Calculated properties

## barium tetragermanate (P321, no. 150), +0.8% biaxial strain parallel to (11-20)
DFT-PBEsol results
atomic volume: 13 Å3/atom
measured: unstrained BaGe4O9 (P3): volume = 13.17 Å³/atom (diffraction)

## AgNi₃ (Pmm2, no. 25)
DFT-r2SCAN results
net magnetic moment μ: 0.5 μB per atom

## GeNi₃Pd₂Si₃ (Amm2, no. 38), [010]–[100] shear strain: +3.6%
DFT-HSE06 results
mean density of states in a window of roughly ±0.2 eV centred on EF: 0.225 states/eV per atom

## CaO₈Pd₄ (R-3m, no. 166), in the unit cell of BaPd₄O₈
DFT-r2SCAN results
average nearest-neighbor distance ⟨dNN⟩: 2.093 Å
average of the 6 shortest interatomic distances from the Ca site: 2.617 Å